DFT results

compound; symmetry; system; experiment; method; remark; maximum zone-center phonon frequency (no LO-TO splitting) [1/cm]
Ga4AlP3As2; R3m; -; -; DFT-PBEsol; without LO-TO splitting; 422
magnesium yttrium fluoride (MgY₂F₈); C2/m, No. 12; -1.5% uniaxial strain along [010]; -; r2SCAN+D3(BJ)-ATM; without LO-TO splitting; 607
SeTe₂; P1, No. 1; -; -; r2SCAN+D3(BJ); "doubtful: the cells may differ in a second way, such as a distortion that only some of them made, so their differences needn't come from the stated change; without LO-TO splitting"; 178
NaN3; I4/mcm; -; -; optPBE-vdW; without LO-TO splitting; 2116
TiPt₆Pd intermetallic; P4/mmm, No. 123; +2% biaxial strain in the (001) plane, other dimensions held; -; EAM (force field); without LO-TO splitting; 224
Mg₂Ga₃ intermetallic; R3̄m, No. 166; -; -; DFT-HSE06; without LO-TO splitting; 267
SbRh₃; Pm3̄m, No. 221; +2.4% biaxial strain in the (001) plane, other dimensions held; -; PET-OMat-S (machine-learned potential); without LO-TO splitting; 192
Al₃BN₂As₂; P3m1, No. 156; on the lattice of Al3BN2P2; -; DFT-r2SCAN; without LO-TO splitting; 915
V₂Fe intermetallic; P3̄m1, No. 164; at 5 GPa; -; DFT-PBEsol; without LO-TO splitting; 327
Ga2Al2NP3; C2; -; -; DFT-PBEsol; without LO-TO splitting; 626
vanadium mercury bromide (VHgBr₄); C2/m, No. 12; -; -; rVV10; "not the ground state; without LO-TO splitting"; 230
Ta₂WCN₂; Amm2, No. 38; -; -; PET-MAD-S 1.6 (machine-learned potential); without LO-TO splitting; 617
Li2PdSb; F-43m; -; -; PET-OMAD-S (machine-learned potential); without LO-TO splitting; 364
SnGe₃C₂; P3m1, No. 156; at 2.5 GPa; -; DFT-r2SCAN; without LO-TO splitting; 672
Sb₂S₂Se; R3̄m, No. 166; at 4.5 GPa; -; CHGNet 0.3.0+D3(BJ) (machine-learned potential); "doubtful: it relaxed to a cell whose proportions differ from the given one's by over 8%; without LO-TO splitting"; 418
MoNi intermetallic; P4/nmm, No. 129; -; -; EAM (force field); "doubtful: it relaxed to a cell whose proportions differ from the given one's by over 8%; without LO-TO splitting"; 234
Ni₃Sn₄ intermetallic; C2/m, No. 12; +3.6% shear strain between [010] and [100]; -; DFT-PBEsol; without LO-TO splitting; 246
Cs₃NaMoWO₈; P3m1, No. 156; +1% biaxial strain in the (0001) plane; -; DFT-r2SCAN; without LO-TO splitting; 938
BeCu₂SnSeS₃; P1, No. 1; at 5 GPa; -; DFT-PBEsol; without LO-TO splitting; 573
GeTe2; P63mc; -; -; rVV10; without LO-TO splitting; 151
magnesium lanthanum tin oxide (MgLa₂SnO₆); R3̄, No. 148; +2.4% uniaxial strain along [0001], other dimensions held; unstrained MgLa2SnO6 (P21/c): highest zone-centre phonon 668.6 cm⁻¹ (powder, Raman); DFT-HSE06; without LO-TO splitting; 670
TiCoPtGa intermetallic; I4̄m2, No. 119; at 4 GPa; -; DFT-HSE06; without LO-TO splitting; 298
Mo₆B₃C; Amm2, No. 38; -1% biaxial strain in the (001) plane; -; DFT-PBEsol; without LO-TO splitting; 587
CoCu₈ intermetallic; I4/mmm, No. 139; -; -; MACE-MPA-0 (machine-learned potential); without LO-TO splitting; 209
NaMnCl3; R-3; -; -; HISS; without LO-TO splitting; 241
Sr3LaFe4C4; I4mm; on the lattice of Ca3LaFe4C4; -; MACE-MPA-0 (machine-learned potential); without LO-TO splitting; 453
InGaNBi; Pmn2₁, No. 31; -; -; DFT-r2SCAN; without LO-TO splitting; 537
BaScAgS₂Se; Cmcm, No. 63; at 3 GPa; -; DFT-r2SCAN; without LO-TO splitting; 318
copper molybdenum bromide (Cu₂MoBr₆); R3̄, No. 148; +1.2% biaxial strain in the (0001) plane; -; rVV10; without LO-TO splitting; 211
AgInSn₂ intermetallic; Pmm2, No. 25; -; -; DFT-HSE06; "doubtful: it relaxed to a cell whose proportions differ from the given one's by over 8%; without LO-TO splitting"; 103
Ga4N2PSb; Cm; -; -; DFT-PBEsol; without LO-TO splitting; 659
gadolinium scandium oxide (GdScO₃); Pnma, No. 62; -; highest zone-centre phonon 669 cm⁻¹ (single crystal, polarized Raman scattering at room temperature); DFT-PBEsol; without LO-TO splitting; 654